DFT results

DFT-LDA gives Sb substituting for Nb in NbSiC2 (P63mc, No. 186) (1 out of 8) a unit-cell parameter a of 3.178 Å, a unit-cell parameter c of 11.05 Å, an avg. dopant–NN distance (4 neighbors) of 2.121 Å and a per-atom volume change ΔV/V_0 of 0.950 %.
WC predicts that β1-ZnNi (remark: doubtful: it includes the strain energy of another functional's geometry) has a formation energy from the elements of -0.3 eV atom⁻¹.
GGA-PBE gives a 2D form of CdGeBr6 a VBM depth below vacuum of 6.9 eV.
PET-OMat-S (machine-learned potential) predicts that zinc-blende GeC has an average volume per atom of 12 Å³/atom.
GGA-PBEsol gives Au (Fm-3m) an average volume per atom of 17 Å³/atom. In experiments on it, the volume is 16.88 Å³/atom (293 K, diffraction).
PBE0@PBE predicts that AlInN2 (Cm, No. 8) has a calculated max. energy gap near E_F of 2.963 eV and a calculated gap between the highest occupied and lowest unoccupied levels of 2.963 eV. Experimentally, Al0.5In0.5N (alloy, wurtzite, P63mc) has an optical gap of 2.56 eV (film, sputtered on sapphire, degenerate n-type 10^20-10^21 cm-3, Burstein-Moss shifted).
HSE06 hybrid DFT gives the (11-20) surface of CsKBr2 (R-3m) (5.0 Å film) a CBM depth below vacuum of 1.4 eV.
PET-OMat-S (machine-learned potential) gives a 2D form of Bi2CoSe4 (R-3m, No. 166) (1-layer) (remark: doubtful: it includes the strain energy of another functional's geometry) a formation energy from the elements of -0.2 eV atom⁻¹.
RPBE predicts that a slab cut parallel to the (010) plane of InScYN3 (~7 Å thick, indexed on the ordered crystal's axes) has a CBM depth below vacuum of 2.5 eV.
HSE06@PBE predicts that the (010) facet of Al2GaInP4 (Cm, No. 8) (9.8 Å thick) has a VBM depth below vacuum of 5.9 eV.
GGA-PBE gives O substituting for N (site 3 of 4) in Ge2SiN4 (P21/m, No. 11) (1 out of 16) a unit-cell parameter a of 7.999 Å, a b lattice parameter of 3.057 Å, a unit-cell parameter c of 8.018 Å, an avg. dopant–NN distance (3 neighbors) of 1.889 Å and a per-atom volume change ΔV/V_0 of 1.686 %.
DFT-LDA gives a neutral Co monovacancy in NiCoSi4 (R-3m, No. 166) (24-site supercell) a density of states within about 0.4 eV of the Fermi energy of 0.245 states/eV per atom.
DFT-LDA predicts that the (11-20) facet of WC-type MoP (6.5 Å thick) has a density of states within about 0.2 eV of the Fermi energy of 0.793 states/eV per atom.
PBE+D3(BJ) gives In substituting for Sn in SnPtTe4 (P2/m) (1 in 4) a unit-cell parameter a of 5.347 Å, a b lattice parameter of 4.142 Å, a unit-cell parameter c of 7.283 Å, an avg. dopant–NN distance (6 neighbors) of 2.966 Å and a per-atom volume change ΔV/V_0 of -0.299 %.
GGA-PBEsol gives In substituting for Ga in Al3GaN4 (P3m1, No. 156) (1 out of 4) a calculated max. energy gap near E_F of 2.754 eV and a calculated gap between the highest occupied and lowest unoccupied levels of 2.754 eV. In the lab, Al0.75Ga0.25N (alloy, wurtzite, P63mc) shows a band gap of 5.25 eV (film, 300 K, deep-UV photoluminescence).
GGA-PBEsol predicts that the (001) facet of PdP2 (C2/c, No. 15) (5.0 Å thick) has a surface energy per unit area of 1.5 J m-2.
r2SCAN+D3(BJ) gives ZrHfSe3Te (Pm, No. 6) (remark: doubtful: the average over energy may be far from the value at the Fermi level itself, and can even change the other way) a density of states within about 0.4 eV of the Fermi energy of 0.077 states/eV per atom.
revPBE predicts that the (001) surface of Cd2P3I (C2/c) (7.4 Å film) (remark: doubtful: a missing or small moment may come from starting with too little spin, or none) has a VBM depth below vacuum of 4.7 eV.
r2SCAN meta-GGA predicts that Ca substituting for La in AlLaO3 (Imma, No. 74) (doped with 25% calcium) has a unit-cell parameter a of 5.327 Å, a b lattice parameter of 7.551 Å, a unit-cell parameter c of 5.332 Å, an avg. dopant–NN distance (12 neighbors) of 2.675 Å and a per-atom volume change ΔV/V_0 of -1.431 %.
r2SCAN meta-GGA gives Fe substituting for Ni (site 3 of 3) in Al3CuNi (P3m1, No. 156) (1 out of 9) (remark: doubtful) an energy of substitution of 1.0 eV.
r2SCAN meta-GGA predicts that the (100) facet of AlIn2Sc2N5 (C2/m, No. 12) (4.6 Å thick) has a vacuum work function of 5.0 eV.
HSEsol gives the (110) facet of cubic BSb (5.6 Å thick) (remark: doubtful: the run may have ended in a false, metastable or unconverged electronic or spin state) a vacuum work function of 5.4 eV.
r2SCAN meta-GGA predicts that Sn substituting for Ge in ilmenite-type MnGeO3 (R-3) (1 in 8) has an energy of substitution of 0.4 eV.
HSE06 hybrid DFT predicts that Ga2Al2AsSb3 (Cm) has a calculated band-gap energy of 1.2 eV.
GGA-PBEsol gives a neutral Mo monovacancy (next to 4 Se and 2 Te) in MoWTeSe3 (Cm, No. 8) (24-atom host supercell, chemical potentials taken from the elemental phases) (remark: doubtful: it includes the strain energy of another functional's geometry) an E_f of 4.2 eV.
GGA-PBEsol gives TaP (I41md, No. 109) an average volume per atom of 15 Å³/atom.
PET-OMat-S+D3(BJ) (machine-learned potential) gives Ga2TeSe (P3m1, No. 156) (remark: without LO-TO splitting) a highest-frequency Γ mode without LO–TO splitting of 286 cm⁻¹.
mBJ gives Au substituting for Sn in SnGeSeTe (R3m, No. 160) (1 out of 7) a calculated max. energy gap near E_F of 0.435 eV and a calculated gap between the highest occupied and lowest unoccupied levels of 0.000 eV.
RPBE gives a substitutional In dopant in Ni (doped with 12.5% indium) (remark: doubtful) a net μ_spin per cell of 3.255 μB.
GGA-PBE predicts that a neutral O monovacancy (next to 1 Re and 1 W) in ReWO6 (P4/mmm, No. 123) (32-site supercell) has an average outward displacement of the defect's nearest neighbors of 0.174 Å and a greatest distance moved by any host atom of 0.197 Å.
GGA-PBEsol gives the (110) surface of HfTaNbC3 (I4mm) (9.0 Å film) (remark: doubtful) a vacuum work function of 3.5 eV.
MACE-MPA-0+D3(BJ) (machine-learned potential) predicts that Y2LuLaO6 (Cm, No. 8) has a formation energy from the elements of -3.7 eV atom⁻¹.